| crystal | symmetry | case | measured | theory | remark | result |
|---|---|---|---|---|---|---|
| Ca2SbI | P3m1, #156 | - | - | PET-OMat-S (machine-learned potential) | without LO-TO splitting | maximum zone-center phonon frequency (no LO-TO splitting) 206 cm-1 |
| Pb3SSeTe | Cm, #8 | - | - | PBE | - | directionally averaged hole effective mass (harmonic mean) 0.246 m0 |
| VFe3N | P4/mmm, #123 | -1% isotropic strain within the (110) plane | - | PBEsol | doubtful | D(E) averaged from about 0.2 eV below to about 0.2 eV above EF 0.940 states/eV per atom; electron spin polarization in an energy window around EF -5.51 %; largest on-site spin moment 2.208 μ_B; strain energy Es 3.359 meV atom⁻¹; avg. in-plane stress (+ = tension) -5.318 GPa |
| Zn2SSe | Cm | - | - | LDA | doubtful: it includes the strain energy of another functional's geometry | heat of formation -0.76 eV atom⁻¹ |
| Cd3HgS4 | P3m1 | -1% uniaxial strain along [11-20] | - | Stillinger-Weber (force field) | - | mean atomic volume 24.8 Å³/atom |
| Al3As2Sb | I-4m2 | - | - | LDA | - | S-wave velocity of the polycrystalline material 3.091 km/s; Debye temperature from elastic constants 353.4 K |
| ZrS2 | - | 2D sheet, isotropic in-plane strain of +0.75% | - | GFN1-xTB (tight binding) | without LO-TO splitting | maximum zone-center phonon frequency (no LO-TO splitting) 277 cm-1 |
| α-GeSe | Pnma | -3% uniaxial strain along [001] | unstrained GeSe (orthorhombic layered, Pnma): smallest direct gap 1.21 eV (300 K, photoreflectance) | PBE0@PBE | - | computed Eg (direct) 1.818 eV |
| Ta3Nb2VN6 | P3, #143 | -1.2% isotropic strain within the (0001) plane | - | MACE-MPA-0 (machine-learned potential) | - | strain energy Es 4.789 meV atom⁻¹; avg. in-plane stress (+ = tension) -5.972 GPa |
| orthorhombic WSnO4 | - | - | band gap 1.7 eV (α, orthorhombic) | HSE06@PBE | - | computed electronic band gap 2.13 eV |
| LaAl2 | Cmmm | - | - | PBEsol | - | D(E) averaged from about 0.2 eV below to about 0.2 eV above EF 0.639 states/eV per atom |
| Pb2SSe | R-3m | - | - | LDA | - | elastic constant C33 89.90 GPa; elastic constant C44 55.40 GPa; Poisson's ratio νH in the Hill approximation 0.259; longitudinal wave velocity of the polycrystalline aggregate 3.595 km/s; S-wave velocity of the polycrystalline material 2.051 km/s; Debye temperature from elastic constants 229.8 K |
| WSeTe | P-6m2, #187 | - | - | MS2 | doubtful: it includes the strain energy of another functional's geometry | heat of formation -0.31 eV atom⁻¹ |
| Al4PAs3 | Pmm2 | - | - | GFN1-xTB (tight binding) | - | wavenumber of the lowest-lying optical phonon at the Brillouin zone centre (negative if imaginary) 58.62 cm-1 |
| cubic PbTiO3 | Pm-3m, #221 | optimized from Pm-3m input geometry | - | PBEsol | - | E − E(I4/m) 3.00 meV atom⁻¹ |
| Mn3AuZn2 | Cmmm, #65 | - | - | PBEsol | - | magnetic moment 1.62 μB per atom |
| ScAl3O6 | R3, #146 | uniaxially strained by +1.2% along [0001] | - | rigid-ion Morse (force field) | - | wavenumber of the lowest-lying optical phonon at the Brillouin zone centre (negative if imaginary) 230.7 cm-1 |
| ordered KTa0.5Nb0.5O3 | P4mm, #99 | +2% isotropic strain within the (001) plane | - | PBE | doubtful | directionally averaged hole effective mass (harmonic mean) 1.596 m0 |
| ordered Hg0.5Zn0.5SnO3 | R3, #146 | +2.4% isotropic strain within the (0001) plane | - | HSE06@PBE | - | computed Eg (direct) 1.865 eV |
| B2 NiMn | Pm-3m, #221 | [001]–[110] shear strain: +1.5% | - | MEAM (force field) | - | strain energy Es 0.751 meV atom⁻¹; shearing stress (τ) 1.373 GPa |
| NiHfO3 | R-3 | - | - | SevenNet-l3i5 (machine-learned potential) | - | elastic constant C44 59.22 GPa; Poisson's ratio νH in the Hill approximation 0.338; longitudinal wave velocity of the polycrystalline aggregate 5.472 km/s; S-wave velocity of the polycrystalline material 2.708 km/s; Debye temperature from elastic constants 401.5 K |
| graphite (C) | P63/mmc | -2.4% biaxial strain in the (0001) plane | unstrained C (graphite, P63/mmc): band gap 0.0 eV (0 K) | GFN1-xTB (tight binding) | - | computed electronic band gap 0.00 eV |
| ordered Cd0.5Zn0.5Cl2 | - | 2D sheet | - | HSE06@PBE | - | computed electronic band gap 5.39 eV |
| Ta4S3Se5 | Pm | +0.5% biaxial strain in the (001) plane | - | PBE+D3(BJ) | doubtful | D(E) averaged from about 0.4 eV below to about 0.4 eV above EF 0.621 states/eV per atom |
| Al2Ru | P-3m1 | on the lattice of Al2Cu | - | PBE | - | D(E) averaged from about 0.2 eV below to about 0.2 eV above EF 0.607 states/eV per atom |
| YSc2N3 | Cmcm, #63 | uniaxially strained by -1.5% along [010] | - | r2SCAN | - | computed electronic band gap 0.91 eV |
| WCrO6 | P4mm, #99 | - | - | HSE06 | doubtful: the gap is so narrow that the bands may be crossed or inverted | computed electronic band gap 0.07 eV |
| Ru2FeV | Fm-3m, #225 | with the lattice vectors of Ru2FeSn | - | PBEsol | - | D(E) averaged from about 0.2 eV below to about 0.2 eV above EF 0.712 states/eV per atom; average vF 2.895 10⁵ m/s; electron spin polarization in an energy window around EF -13.22 %; isotropic shear modulus μ (Hill approximation) 79.24 GPa; E_VRH 201.5 GPa; elastic constant C11 244.7 GPa |
| SnGeSSe | P3m1 | - | - | revTPSS | - | mean atomic volume 23.9 Å³/atom |
| WZ GaAs | - | uniaxially strained by +3.6% along [0001] | unstrained GaAs (F-43m): volume 22.59 Å³/atom (diffraction) | PBEsol | - | mean atomic volume 23.2 Å³/atom |
| BaPbZr2O6 | P4/mmm, #123 | uniaxially strained by -1.6% along [001] | - | PBEsol | - | cell parameter a 4.179 Å; lattice constant c 8.189 Å; D_calc 7.234 g/cc; mean nearest-neighbor separation 2.236 Å; shortest Zr–X distance (X in the first shell) 2.028 Å; longest Zr–neighbour distance in the first coordination sphere 2.089 Å |
| WAlB3 | Cm, #8 | with the lattice vectors of CrAlB3 | - | PBEsol | - | computed electronic band gap 0.00 eV |